DFT results

We ran r2SCAN on SrBi2HfO6 (R3, #146) and found that its volume is 15.6 Å³/atom.
When Al6As5Se (C2/m) is calculated with PBEsol, the volume is 18.2 Å³/atom.
When inverse perovskite Sr3SnO is calculated with LDA, the volume is 25.4 Å³/atom.
We ran LAK on Sr2Sn3O8 (C2/m, #12) and found that its volume is 15.2 Å³/atom.
We ran r2SCAN on Pt4CuAg3Bi8 (P-3m1, #164) and found that its volume is 24.0 Å³/atom.
When ordered Cu2Cd0.5Hg0.5SiO4 (Pm, #6) is calculated with SG4, the volume is 11.8 Å³/atom.
We ran r2SCAN on Ba2H2Br3Cl (Pm) and found that its volume is 28.1 Å³/atom.
We ran OFR2 on Pd4Ag2Hg (Immm, #71) and found that its volume is 15.9 Å³/atom.
When TiIn2 (Cmmm, #65) is calculated with PBEsol, the volume is 19.8 Å³/atom.
When TiTaMn (I4mm, #107) is calculated with r2SCAN, the volume is 14.9 Å³/atom.
We ran PBEsol on MoRh2Cu (I4/mmm, #139) (remark: doubtful: it relaxed to a cell whose proportions differ from the given one's by over 8%) and found that its volume is 13.4 Å³/atom.
We ran PBEsol on Ti4MoNi (P4/mmm, #123) and found that its volume is 14.9 Å³/atom.
When ordered Hf0.25Zr0.5Ti0.25SiO4 (P-4m2, #115) is calculated with MACE-MPA-0+D3(BJ) (machine-learned potential), the volume is 10.8 Å³/atom.
When Sc6ZnCd4Si (Amm2) is calculated with r²SCAN+D3(BJ), the volume is 20.1 Å³/atom.
When LaY5Sb6 (C2/m, #12) is calculated with PET-OMAD-S (machine-learned potential), the volume is 29.5 Å³/atom.
We ran PBEsol on ordered Cd0.4Zn0.6S0.4Te0.6 (R3m, #160) and found that its volume is 26.6 Å³/atom.
We ran r2SCAN on LaYAgCu (P4mm) and found that its volume is 24.0 Å³/atom.
When SbVO4 (Pbcn) is calculated with HSE06, the volume is 13.6 Å³/atom.
We ran PET-OMat-S (machine-learned potential) on FeCo4Pd3 (Pm, #6) and found that its volume is 12.9 Å³/atom.
We ran PBEsol on K2AgBr5 (I4mm, #107) and found that its volume is 31.9 Å³/atom.
When ordered Zr0.5Ti1.5Mn (P4/mmm, #123) is calculated with AM05, the volume is 15.0 Å³/atom.
When VB (I41/amd) is calculated with r2SCAN, the volume is 9.0 Å³/atom. In the lab, VB (Cmcm) shows a volume of 9.43 Å³/atom (diffraction).
When ordered Mg0.5Zn0.5S0.5Se0.5 (Pm, #6) is calculated with HSE06, the volume is 22.9 Å³/atom.
When Pd6TeS5 (R32, #155) is calculated with PET-OMAD-S (machine-learned potential), the volume is 16.7 Å³/atom.